Calculated properties

Formula & Symmetry & Case & Theory & Remark & Result & observed \\
\hline
orthorhombic Mg-Zn-Cu compound MgZnCu & Imma, No. 74 & - & GGA-PBE & - & ΔH$_{f}$ -0.2 eV atom⁻¹ & - \\
hexagonal tungsten sulfide WS$_{2}$ & P6$_{3}$/mmc, No. 194 & under biaxial strain of -1.2% in the (0001) plane & PBE+D3(BJ) & without LO-TO splitting & highest optical phonon frequency at Γ 443 cm^-1 & unstrained WS2 (P63/mmc): highest zone-centre phonon 438.3 cm⁻¹ (powder, 300 K, infrared reflectance) \\
Al5InP6 & P31m & - & r2SCAN meta-GGA & - & m$_{e}$* 0.33 m_0 & - \\
trigonal BrPb$_{2}$Sb & P3m1, No. 156 & under biaxial strain of +1.5% in the (0001) plane & GGA-PBE & doubtful & hole eff. mass (directional harmonic avg.) 3.073 m_0 & - \\
HfSi2CGe2 & Imm2 & - & PET-OMat-S (machine-learned potential) & - & ΔH$_{f}$ 0.1 eV atom⁻¹ & - \\
orthorhombic Bi$_{4}$BrCl$_{3}$O$_{4}$ & Amm2, No. 38 & under biaxial strain of +3% in the (001) plane & vdW-DF2 & - & theoretical band gap 2.3 eV & - \\
GeP & - & 2D sheet, biaxially strained in plane by -2.4% & GGA-PBEsol & - & m$_{e}$* 0.29 m_0 & - \\
AlB2-type Si$_{2}$Th & - & - & DFT-LDA & - & theoretical band gap 0.0 eV & band gap 0 eV (β, a metal, no gap) \\
rhombohedral scandium indium gallium oxide Sc$_{2}$InGaO$_{6}$ & R32, No. 155 & R32 ordering, 100% unlike pairs & GGA-PBE & - & ΔH$_{f}$ -2.6 eV atom⁻¹ & - \\
orthorhombic Al$_{4}$As$_{2}$PSb & Pmm2, No. 25 & - & PET-MAD-S 1.6 (machine-learned potential) & - & atomic volume 24 Å³ per atom & - \\
orthorhombic praseodymium palladium nickel germanide Pr$_{2}$Pd$_{2}$NiGe$_{5}$ & Ibam, No. 72 & - & GGA-PBE & 4f levels left out & theoretical band gap on the k-point mesh, which may exceed the true gap (0 if below 0.1 eV) 0.00 eV & - \\
monoclinic ruthenium cobalt nickel silicide RuCo$_{3}$NiSi$_{10}$ & Cm, No. 8 & pressurized to 4 GPa & GGA-PBEsol & doubtful: the cells may differ in a second way, such as a distortion that only some of them made, so their differences needn't come from the stated change & density of states within about 0.4 eV of the Fermi energy 0.296 states/eV per atom & - \\